First-principles data

With r²SCAN, we obtain for SrMg2Sb2 (P-3m1) a V/N of 30.4 A^3/atom. Measurements on it find a volume of 29.96 Å³/atom (diffraction). Calculations on CoGaSn (Pnma) with r²SCAN yield a max. atomic moment of 0.68 μB, a Js of 0.00 T, a Fermi-level spin polarization magnitude of 0.00 % and an energy by which FM order is favored over the best competing order of -5 meV per magnetic atom.